First-principles data

Within r2SCAN meta-GGA, rhombohedral CoCu (R-3m) is found to have a free-carrier plasma energy without interband screening of 5.91 eV, a minimum unscreened ħω_p over polarizations of 4.80 eV, an energy of the lowest plasmon mode of 11.45 eV, a −ε_1/ε_2 at 633 nm of 0.75, a solar absorptance α_s (opaque) of 28 % and a luminous transmittance of a 10 nm thick film of 22 %. tetragonal HfPd4Au3 (I4/mmm) was studied in r2SCAN meta-GGA, where its shear modulus equals 47.5 GPa, its elastic modulus (E) equals 130 GPa, its lateral contraction ratio ν equals 0.37, its density equals 15.1 g/cm3, its bulk modulus (K) equals 170 GPa and its universal anisotropy index (5G_V/G_R + K_V/K_R − 6) equals 0.38. Within r2SCAN meta-GGA, tetragonal Ta2FeIr9 (P4/mmm) is found to have an elastic stiffness constant C11 of 526 GPa, an elastic stiffness constant C12 of 231 GPa, an elastic stiffness constant C13 of 241 GPa, an elastic stiffness constant C33 of 519 GPa, an elastic stiffness constant C44 of 247 GPa and an elastic stiffness constant C66 of 253 GPa. orthorhombic LiPuZrS4 (Imma) was studied in r2SCAN meta-GGA, where its calculated band gap including spin-orbit coupling equals 0.00 eV. tetragonal Ta4Nb3Re (P4/mmm) was studied in r2SCAN meta-GGA, where its Drude plasma energy ħΩ_p equals 6.95 eV, its Fermi velocity v_F (rms) equals 5.74 ×10⁵ m/s, its interconnect figure of merit ρλ equals 6.18 ×10⁻¹⁶ Ω m², its minimum plasma energy ħω_p equals 5.06 eV, its ω_p,max equals 7.73 eV and its best-axis ρλ equals 4.98 ×10⁻¹⁶ Ω m². Within r²SCAN+rVV10, 1T-TiTe2 (P-3m1) is found to have a zz component of the Ti electric-field-gradient tensor in its principal axis system of -2.76 ×10²¹ V/m², an EFG asymmetry parameter η at the Ti site of 0.00, an absolute value of eQV_zz/h at the titanium nucleus of 16.5 MHz, a highest Ti NQR frequency of 3.53 MHz, a zz component of the Te electric-field-gradient tensor in its principal axis system of -8.35 ×10²¹ V/m² and an EFG asymmetry parameter η at the Te site of 0.00. Within r2SCAN meta-GGA, tetragonal IrPdSb (P4/nmm) is found to have a Pd–Sb nearest-neighbor distance of 2.59 Å and an Ir–Sb nearest-neighbor distance of 2.64 Å. Within r2SCAN meta-GGA, triclinic Bi2O3(SeO4) (P1) is found to have a Pugh ratio (K/G) of 1.90, a longitudinal speed of sound of 3.47 km s⁻¹, a S-wave velocity V_S of 1.93 km s⁻¹, a Debye-averaged speed of sound of 2.15 km s⁻¹, a characteristic Debye temperature Θ of 261 K and a κ_min of 0.68 W m-1 K-1. Within r2SCAN meta-GGA, tetragonal Ti4Ni15Pd (P4/mmm) is found to have a Ti 3d orbital occupancy per atom of 3.0, an occupied Ti 3d band center relative to the Fermi level of -2.89 eV, a Ni 3d orbital occupancy per atom of 8.8, an occupied Ni 3d band center relative to the Fermi level of -2.17 eV, a Pd 4d orbital occupancy per atom of 9.4 and an occupied Pd 4d band center relative to the Fermi level of -3.37 eV. tetragonal Gd2Cu2Cd (P4/mbm) was studied in r2SCAN meta-GGA, where its bulk modulus B_0 equals 70 GPa. Within r²SCAN+rVV10, monoclinic Tl2GeSe2S (C2/m) is found to have an absolute value of eQV_zz/h at the sulfur nucleus of 23.9 MHz and a highest S NQR frequency of 12.6 MHz. ZrCuZn5 (P4/mmm) was studied in r2SCAN meta-GGA, where its formation enthalpy equals -0.2 eV atom⁻¹. trigonal LiAgPuBr6 (P-31c) was studied in HSE06 hybrid DFT, where its calculated bandgap energy equals 1.5 eV. Within r2SCAN meta-GGA, monoclinic NdCo2B2 (P2_1/c) is found to have a mean atomic volume of 12 Å³/atom. In the lab, NdCo2B2 (P-1) shows a volume of 12.69 Å³/atom (300 K, diffraction). tetragonal ZrTiFe2 (P4/mmm) was studied in r2SCAN meta-GGA, where its Zr 4d partial density of states at the Fermi level per eV per Zr atom equals 0.39, its Ti 3d partial density of states at the Fermi level per eV per Ti atom equals 0.44 and its Fe 3d partial density of states at the Fermi level per eV per Fe atom equals 0.71. Within r2SCAN meta-GGA, Ba3Au2Ga4 (C2/m) is found to have a L* of 78, a CIELAB a* of -4, a b* value of 20 and a metric chroma C*_ab of 21.